1. TiO<sub>2</sub> (space group Cmmm): r2SCAN calculated energy band gap 0.38 eV; vs observed: TiO2 (TiO2(B)): band gap = 3.0 eV (n-type)
2. ThSeS (space group Pnma): HSE06 calculated energy band gap 1.16 eV
3. γ′-GaSe: HSE06 calculated energy band gap 2.10 eV; vs observed: GaSe (phase not stated): band gap = 2.02 eV (298 K)
4. BaZrN<sub>2</sub> (space group P4/nmm): HSE06 calculated energy band gap 2.07 eV; vs observed: band gap = 1.97 eV (polycrystal, optical absorption edge)
5. LiHg(BF<sub>4</sub>)F<sub>2</sub> (space group P1): HSE06 calculated energy band gap 5.92 eV
6. Li<sub>2</sub>SrHfF<sub>8</sub> (space group I-4): DD-r²SCANH with spin-orbit coupling calculated energy band gap 13.07 eV
7. LuMgF<sub>5</sub> (space group P2<sub>1</sub>2<sub>1</sub>2<sub>1</sub>): HSE06 calculated energy band gap 9.17 eV
8. cotunnite-type PbBr<sub>2</sub> (space group Pnma): HSE06 calculated energy band gap 3.55 eV; vs observed: optical gap = 3.97 eV (8 K, polarized reflectance)
9. orthorhombic Sb<sub>2</sub>O<sub>3</sub> (space group Pccn): r²SCAN+rVV10 calculated energy band gap 2.30 eV; vs observed: band gap = 3.32 eV (powder, UV-Vis diffuse reflectance)
10. LiCd<sub>2</sub>BrCl<sub>4</sub> (space group R3m): r²SCAN+D4 calculated energy band gap 3.72 eV
11. CsSiBr<sub>3</sub> (space group R3m): HSE06 calculated energy band gap 1.56 eV
12. BaAu<sub>2</sub>GeSe<sub>4</sub> (space group P-42<sub>1</sub>c): HSE06 calculated energy band gap 2.13 eV
13. CsHfF<sub>5</sub> (space group P4/mmm): HSE06 calculated energy band gap 8.71 eV
14. Se2Br2 (space group Pbcn): r²SCAN+rVV10 calculated energy band gap 1.87 eV
15. NaAuS (space group Cmcm): DD-r²SCANH with spin-orbit coupling calculated energy band gap 3.41 eV
16. KCd(NO<sub>2</sub>)<sub>3</sub> (space group R3): GW (G₀W₀@r²SCAN) calculated energy band gap 5.71 eV
17. ordered HfSe<sub>0.4</sub>S<sub>2.6</sub> (space group P2<sub>1</sub>/m): HSE06+D3 calculated energy band gap 1.56 eV
18. Na<sub>3</sub>SrNiGe (space group P4/nmm): PBEsol calculated energy band gap 0.00 eV
19. TiO(SeO<sub>4</sub>) (space group Cc): HSE06 calculated energy band gap 4.44 eV
20. YZrS<sub>2</sub> (space group R-3m): r2SCAN calculated energy band gap 0.00 eV
21. KGeSiH (space group P6<sub>3</sub>mc): G0W0 with spin-orbit coupling calculated energy band gap 2.41 eV
22. MgBr<sub>2</sub> (space group Ibam): r²SCAN+rVV10 calculated energy band gap 4.79 eV; vs observed: MgBr2 (P-3m1): band gap = 8.2 eV
23. AcN (space group Fm-3m): HSE06 calculated energy band gap 0.51 eV
24. ordered GeSe<sub>0.5</sub>S<sub>0.5</sub> (space group Pmc2<sub>1</sub>): HSE06 calculated energy band gap 1.56 eV; vs observed: GeSe0.5S0.5 (alloy, Pnma): band gap = 1.38 eV (polarised absorption and photoreflectance)
25. GeF2 (space group Pnma): DD-r²SCANH with spin-orbit coupling calculated energy band gap 6.89 eV
26. LaNiSnH<sub>2</sub> (space group P6<sub>3</sub>/mmc): r²SCAN+rVV10 calculated energy band gap 0.00 eV
27. LiCaSb (space group Pnma): HSE06+D3 calculated energy band gap 0.97 eV
28. NaCl-type BaO: HSE06 calculated energy band gap 3.30 eV; vs observed: band gap = 4.0 eV (rocksalt)
29. RhHg<sub>2</sub> (space group Fm-3m): r2SCAN calculated energy band gap 0.00 eV
30. LuSc(BO<sub>3</sub>)<sub>2</sub> (space group P2<sub>1</sub>/c): DD-r²SCANH with spin-orbit coupling calculated energy band gap 7.99 eV
31. AgCs2F6Ga (space group P6_3mc, No. 186): HSE06 calculated energy band gap 4.93 eV
32. CsCl·3H2O (space group P-6): r2SCAN calculated energy band gap 5.75 eV